{"formula": "NaCoF4", "sg": "Cmmm", "case": "O substituting for F (next to 1 Co), 25% O", "xc": "WC", "cell spin magnetic moment [μ_B]": 3, "largest on-site spin moment [μ_B]": 1.972}
{"formula": "AgTcO4 (silver pertechnetate)", "sg": "#88", "xc": "DFT-LDA", "unit cell dimension a [Å]": 5.141, "cell parameter along the c axis [Å]": 11.06, "density [g/cm3]": 6.128, "average nearest-neighbour interatomic distance [Å]": 1.833, "shortest interatomic distance [Å]": 1.725, "experimental value": "a = 5.319, c = 11.875 Å (scheelite, X-ray diffraction)"}
{"formula": "Ge4STeSe2", "case": "isolated sheet", "xc": "revTPSS", "remark": "doubtful: it includes the strain energy of another functional's geometry", "mixing enthalpy ΔH_mix with respect to Ge4SSe3 and Ge4STe3 in the same 2D structure [meV atom⁻¹]": 11.11}
{"formula": "ZrWTe8", "sg": "P422", "case": "(100) surface, 19.4 Å film", "xc": "GGA-PBEsol", "average nearest-neighbour interatomic distance [Å]": 2.841, "distance between the top and bottom atomic planes of the slab [Å]": 17.18, "shortest interatomic distance [Å]": 2.811}
{"formula": "InBP2", "sg": "#160", "case": "(11-20) surface, 7.3 Å film", "xc": "optB86b-vdW", "remark": "doubtful: it includes the strain energy of another functional's geometry", "surface energy per unit area [J m-2]": 0.3}
{"formula": "NaCl-type strontium oxide", "case": "neutral Sr vacancy (V_Sr), 32-atom cell", "xc": "GGA-PBEsol", "cell spin magnetic moment [μ_B]": 2, "largest on-site spin moment [μ_B]": 0.234}
{"formula": "B27 titanium monosilicide", "case": "(100) surface, 6.5 Å film", "xc": "WC", "remark": "doubtful", "electronic density of states near the Fermi level (within about 0.2 eV) [states/eV per atom]": 0.530}
{"formula": "Zn2GaAlIn2O8", "sg": "#12", "xc": "GGA-PBE", "remark": "doubtful", "hole effective mass (harmonic mean over directions) [m_0]": 1.522}
{"formula": "BP", "sg": "P63/mmc", "case": "sheet, 2 layers", "xc": "HSE", "electron affinity [eV]": 4.7}
{"formula": "gamma-germanium nitride", "case": "substitutional Sb on the Ge site (Sb_Ge) (4-fold site), 1 in 12", "xc": "DFT-LDA", "remark": "doubtful: it includes the strain energy of another functional's geometry", "substitution energy E_sub [eV]": 3.5}
{"formula": "Zn2SiGeP4", "sg": "#82", "xc": "DFT-LDA", "atomic volume [Å^3/atom]": 19}
{"formula": "TiHf2NbC4", "sg": "#12", "case": "(010) surface, 4.8 Å film", "xc": "r²SCAN", "electronic density of states near the Fermi level (within about 0.2 eV) [states/eV per atom]": 0.438}
{"formula": "CoFe", "sg": "#65", "case": "(010) surface, 8.0 Å film", "xc": "PW91", "work function φ [eV]": 4.1}
{"formula": "Ag2InGaSe4", "sg": "#82", "case": "(100) surface, 9.0 Å film", "xc": "GGA-PBEsol", "surface energy per unit area [J m-2]": 0.6}
{"formula": "Re2MoO9", "sg": "Cmmm", "case": "Br substituting for O (site 3 of 4), 1 in 18", "xc": "WC", "remark": "doubtful: it includes the strain energy of another functional's geometry", "substitution energy E_sub [eV]": 5.5}
{"formula": "Li4H3O3Br", "sg": "P21/m", "xc": "GGA-PBEsol", "atomic volume [Å^3/atom]": 12, "experimental value": "volume 12.19 Å³/atom (diffraction)"}
{"formula": "L11 NiCu", "sg": "#166", "case": "(10-10) surface, 5.0 Å film", "xc": "GGA-PBEsol", "work function φ [eV]": 4.8}
{"formula": "HfZr3N4", "sg": "#164", "xc": "AM05", "remark": "doubtful: it includes the strain energy of another functional's geometry", "E_form [eV per atom]": -1.8}
{"formula": "Mg3ZnTe4", "sg": "#215", "xc": "revPBE", "remark": "doubtful: it includes the strain energy of another functional's geometry", "energy of mixing ΔE_mix (reference states: MgTe and ZnTe, both in space group F-43m) [meV atom⁻¹]": 17.29}
{"formula": "Hf3ZrN4", "sg": "#221", "case": "substitutional O on the N site (O_N) (next to 6 Hf), 1 in 16", "xc": "GGA-PBEsol", "electronic density of states near the Fermi level (within about 0.4 eV) [states/eV per atom]": 0.295}
{"formula": "Fe2Ni3Al5", "sg": "#12", "case": "(010) surface, 5.9 Å film", "xc": "GGA-PBEsol", "remark": "doubtful", "surface energy per unit area [J m-2]": 2.2}
{"formula": "MnB", "case": "(001) film, about 8 Å thick, with Fe for the outermost Mn", "xc": "revPBE", "magnetization M [Bohr magnetons per atom]": 0.9}
{"formula": "NaLi2Bi3S6", "sg": "C2/m", "xc": "GGA-PBE", "density [g/cm3]": 5.214, "average nearest-neighbour interatomic distance [Å]": 2.776, "unit cell dimension a [Å]": 6.965, "cell length b [Å]": 12.04, "cell parameter along the c axis [Å]": 6.907, "β (conventional cell) [degrees]": 109.7}
{"formula": "WMoSe3Te", "sg": "#156", "case": "neutral Te vacancy (V_Te), 24-atom cell, from the pure elements", "xc": "GGA-PBEsol", "remark": "doubtful: it includes the strain energy of another functional's geometry", "formation energy E_f [eV]": 1.9}
{"formula": "Sn2AsPCl2", "sg": "#6", "case": "isolated sheet, 3 layers", "xc": "r2SCAN+D3(BJ)", "cleavage energy [J m-2]": 0.4}
{"formula": "CdZn2S2Se", "sg": "I-4m2", "xc": "r²SCAN", "unit cell dimension a [Å]": 3.976, "cell parameter along the c axis [Å]": 17.09}
{"formula": "antifluorite potassium telluride", "case": "(111) surface, 9.5 Å film", "xc": "r²SCAN", "average nearest-neighbour interatomic distance [Å]": 3.528, "distance between the top and bottom atomic planes of the slab [Å]": 6.968, "shortest interatomic distance [Å]": 3.516}
{"formula": "WMoO6", "sg": "Pmn21", "case": "sheet, 2 layers", "xc": "r2SCAN+rVV10", "average nearest-neighbour interatomic distance [Å]": 1.776, "thickness between the outermost atoms [Å]": 13.32, "average layer-to-layer distance [Å]": 6.980}
{"formula": "HgZnTe2", "sg": "#160", "case": "(11-20) surface, 6.7 Å film", "xc": "GGA-PBEsol", "calculated E_gap [eV]": 1.1}
{"formula": "Cd3Pr", "sg": "#225", "xc": "GGA-PBEsol", "remark": "not the ground state", "magnetization M [Bohr magnetons per atom]": 0.6}
{"formula": "TaMoSe2S2", "sg": "#8", "case": "isolated sheet, 2 layers", "xc": "r2SCAN+rVV10", "remark": "doubtful", "work function φ [eV]": 5.6}
{"formula": "InGaAl2O6", "sg": "Cm", "xc": "PW91", "conduction-band effective mass [m_0]": 0.28}